| formula | symmetry | case | theory | remark | result | observed |
|---|---|---|---|---|---|---|
| Sn$_{2}$Pt$_{2}$S$_{3}$Se$_{5}$ | P3m1 | - | vdW-DF-cx | - | computed energy gap between occupied and unoccupied states 0.000 eV | - |
| TaWMoP$_{3}$ | Pmm2 | V$_{Ta}^{0}$ (site 2 of 2), 48-atom supercell, referenced to the pure elements | r²SCAN+SOC | doubtful: it includes the strain energy of another functional's geometry | E$_{f}$ 3.24 eV | - |
| Zr4AuN3 | P63/mmc | neutral N vacancy defect (site 2 of 2), 48-atom cell | r²SCAN+SOC | - | electronic density of states near the Fermi level (within about 0.4 eV) 0.417 states/eV per atom | - |
| HfNbSnS$_{6}$ | P312 | isolated sheet, thickness 1 layer | HSE06+D3(BJ) | - | electronic density of states near the Fermi level (within about 0.2 eV) 0.145 states/eV per atom | - |
| Hf$_{2}$FePtSb$_{2}$ | I-42d | (110) surface plane, slab thickness = 6.6 Å | LDA+U | - | highest spin moment of any atom 2.165 μB | - |
| rhombohedral antimony telluride | R-3m | Hg$_{Sb}$, substitution level 1/14 | r²SCAN+rVV10 | - | a 4.281 Å; lattice parameter c 31.09 Å; ⟨d$_{NN}$⟩ (dopant site, 6-fold coordination) 3.340 Å; atomic volume change ΔΩ/Ω$_{0}$ -0.088 % | - |
| Ti3ZnAl | Cmcm | - | vdW-DF-cx | doubtful: it includes the strain energy of another functional's geometry | formation energy from the elements -0.26 eV/atom | - |
| Hf$_{3}$Zr$_{4}$TiN$_{8}$ | R-3m | Se$_{N}$ (next to 3 Hf and 3 Zr), substitution level 1/16 | r2SCAN | - | a 6.479 Å; lattice parameter c 16.00 Å; ⟨d$_{NN}$⟩ (dopant site, 6-fold coordination) 2.521 Å; atomic volume change ΔΩ/Ω$_{0}$ 4.490 % | - |
| indium phosphide (InP) | - | thin film exposing the (100) face, thickness ≈ 14 Å, As substituted for the outermost P | LDA | - | ionization potential 5.04 eV | - |
| CaAu$_{3}$Zn$_{3}$ | - | thin film exposing the (0001) face, around 10 Å in thickness, indices relative to the ordered structure's axes | HSE06 | - | computed bandgap energy 0.00 eV | - |
| Hf3Zr2S8Te2 | - | Nb substituting for Zr (next to 6 S) in a sheet, 1 in 4 | r2SCAN | - | computed energy gap between occupied and unoccupied states 0.000 eV | - |
| Mg$_{5}$In | C2/m | Al$_{Mg}$ (site 3 of 3), substitution level 1/45 | PBEsol | - | substitution energy 0.17 eV | - |
| TaPd2 | Immm | (100) surface, 7.1 Å film | HSE06 | - | electronic density of states near the Fermi level (within about 0.2 eV) 0.559 states/eV per atom | - |
| LiSr$_{4}$Nb$_{3}$O$_{12}$ | Im-3m | - | MACE-MPA-0 (machine-learned potential) | - | Poisson's ratio (Hill) 0.254; isotropic aggregate V$_{P}$ 6.425 km s⁻¹; polycrystalline transverse sound velocity 3.689 km s⁻¹; Debye characteristic temperature from elastic data 511.9 K | - |
| GeBi$_{2}$Te$_{4}$ | R-3m | - | r²SCAN+rVV10 | - | a 4.330 Å; lattice parameter c 42.05 Å | a = 4.28, c = 39.2 Å (diffraction) |
| LaNiRhSn$_{2}$ | P4/nmm | V$_{Rh}^{0}$, 30-atom simulation cell | r2SCAN | - | average outward movement of the atoms coordinating the defect site -0.174 Å; displacement d$_{max}$ of the most displaced host atom 0.195 Å | - |